Computed values

| compound | symmetry | case | method | remark | magnetization M [μB/atom] | lab value |
|---|---|---|---|---|---|---|
| Co2FeNi | P2/m, no. 10 | on the lattice of FeCo2Pd | PBEsol | - | 1.68 | - |
| L12 Fe3Pt | - | - | PBE | - | 2.13 | saturation moment per atom 2.15 μB |
| CdF7LiNi2 | Imma, no. 74 | - | PBE+U | - | 0.00 | - |
| stage-1 C6Eu | - | - | PBEsol | - | 0.99 | - |
| NiSn | Pm-3m, no. 221 | on the lattice of NiAl | PBE | - | 0.00 | - |
| NbO8V2W | P2/m, no. 10 | - | PBEsol | - | 0.34 | - |
| MnN2Sn | C2/m, no. 12 | +2.4% biaxial strain in the (010) plane | r2SCAN | - | 0.00 | - |
| MgCoGa3O7 | Cmme | - | PBE+U | - | 0.00 | - |
| Lu2MoN2O2 | P-6m2, no. 187 | - | SCAN | - | 0.14 | - |
| O6RuSnSr2 | P4/mbm, no. 127 | - | TPSS | - | 0.20 | - |
| O3V2 | Pnma, no. 62 | on the lattice of Ti2O3 | TPSS | - | 0.74 | - |
| Co2NiRu | Cmmm, no. 65 | - | PW91 | - | 0.83 | - |
| BaO6Ru2Sr | Fm-3m, no. 225 | - | PBEsol | - | 0.29 | - |
| high-temperature O5V3 | C2/c, no. 15 | -1% biaxial strain in the (001) plane | LDA | - | 0.56 | - |
| RbMnH3 | Pm-3m | - | r2SCAN | - | 0.00 | - |
| TiVO3 | R-3 | - | PBE | not the ground state | 0.26 | - |
| HfMn6Sn6 | P6/mmm, no. 191 | spins alternating (0001) planes | MS2 | - | 0.00 | - |
| NbO6PbTi2 | R32, no. 155 | - | PBEsol | - | 0.00 | - |
| EuRuAl3 | P4/mmm | - | PBE+U | - | 0.47 | - |
| Cr2AlNbSe6 | R3 | - | revPBE | - | 0.40 | - |
| Co2NiRu3 | P4/mmm, no. 123 | - | r2SCAN | - | 1.21 | - |
| InO6V3 | R3, no. 146 | on the lattice of V3GaO6 | PBE | - | 0.20 | - |
| B2 CoFe | Pm-3m | +2% biaxial strain in the (001) plane, other dimensions held | PBE | - | 2.28 | unstrained CoFe (Pm-3m): saturation moment per atom 2.4 μB (nearly complete atomic order) |
| Ni3Pd | Fm-3m, no. 225 | at 2 GPa | PBE | - | 0.53 | Ni0.75Pd0.25 (alloy, Fm-3m) at ambient pressure: saturation moment per atom 0.59 μB |
| As3KMnO9 | P-6c2, no. 188 | - | PBE+U | - | 0.00 | - |
| MnI2 | C2/m | - | rev-vdW-DF2 | - | 0.00 | - |
| antiperovskite CCo3Zn | - | on the lattice of MgCo3C | LDA | - | 0.17 | - |
| BrMnN | P-6m2, no. 187 | at 2 GPa | r2SCANh | not the ground state | 1.33 | - |
| C2MnO6 | P2_1/c, no. 14 | - | PBE+D3(BJ) | - | 0.33 | - |
| AsFeMn | P-62m, no. 189 | - | WC | - | 1.40 | - |
| PtS2Se2V | P2/m, no. 10 | - | LDA (VWN) | - | 0.19 | - |
| B2Ca2NiO6 | P2_1/c, no. 14 | - | r2SCAN | - | 0.18 | - |